Simulation summary

A 2D sheet of β-gallium selenide (P6₃/mmc) (thickness 1 layer) was studied in PBE+D3(BJ), where its ionization potential (IP) equals 5.82 eV. As measured, GaSe (phase not stated) has an ionisation energy of 5.4 eV.
Within GGA-PBEsol, a Pb dopant on a Ga site (site 3 of 5) in Ga₅AlAs₄Sb₂ (P1) (1/10 substitution) (remark: doubtful) is found to have a substitutional energy of 1.50 eV.
The (1 0 0) facet of rutile vanadium dioxide (4.6 Å thick) was studied in PBE+U (remark: doubtful: it includes the strain energy of another functional's geometry), where its surface energy per unit area equals 0.65 J/m2.
Within GGA-PBEsol, HfMnGe (P6̄2m) is found to have a cell volume per atom of 15.5 Å3/atom.
Within r2SCAN+rVV10, a sheet of MoSeTe (Cm) (3 layers) (remark: doubtful: it includes the strain energy of another functional's geometry) is found to have a cleavage energy Ecl of 0.29 J/m2.
Within LDA, ordered Cd₀.₇₅Zn₀.₂₅S (P4̄3m) is found to have a Γ-point frequency of the computational cell's topmost phonon branch of 324.8 1/cm.
Within GGA-PBE, the (112̄0) facet of PbSnSSe (R3m) (12.8 Å thick) is found to have a mean NN distance of 2.738 Å, a film thickness (nucleus to nucleus) of 10.95 Å and a minimum nearest-neighbour distance of 2.650 Å.
A 2D sheet of MgPbO₂ (P4mm) (2-layer stack) was studied in r2SCAN+rVV10 (remark: doubtful), where its ionization potential (IP) equals 4.72 eV.
A Si dopant on a Ga site (site 3 of 3) in ordered In₀.₅Ga₁.₅O₃ (R3) (1/12 substitution) was studied in SevenNet-0 (machine-learned potential), where its substitutional energy equals -1.21 eV.
Sr₂LaRuO₆ (R3̄) was studied in GGA-PBEsol (remark: not the ground state), where its lattice constant a equals 5.996 Å and its cell length c equals 13.97 Å.
The (0001) facet of α-gallium oxide (9.0 Å thick) was studied in GGA-PBEsol, where its conduction band minimum below the vacuum level equals 4.01 eV. Experiment gives Ga2O3 (C2/m) an electron affinity of 4 eV (approximate).
The (112̄0) facet of Ga₃P₂Sb (P3m1) (4.0 Å thick) was studied in GGA-PBEsol, where its surface energy per unit area equals 0.51 J/m2.
Within GGA-PBE, the (1 1 0) facet of zinc-blende boron phosphide (6.4 Å thick) is found to have a calculated minimum direct band gap of 1.513 eV. Measurements on BP (F-43m) find a smallest direct gap of 4.25 eV (film, photo- and electroreflectance).
Within LDA, the (1 1 1) facet of germanium-I (slab thickness 16.4 Å, H-passivated) is found to have a conduction band minimum below the vacuum level of 3.43 eV.
The (1 1 0) facet of Fe₂CoPd (P4/mmm) (3.9 Å thick) was studied in GGA-PBE, where its mean NN distance equals 2.408 Å, its film thickness (nucleus to nucleus) equals 1.952 Å and its minimum nearest-neighbour distance equals 2.329 Å.
The (112̄0) facet of MgZnPI (P3m1) (8.5 Å thick) was studied in optB88-vdW (remark: doubtful: it includes the strain energy of another functional's geometry), where its surface energy per unit area equals 0.48 J/m2.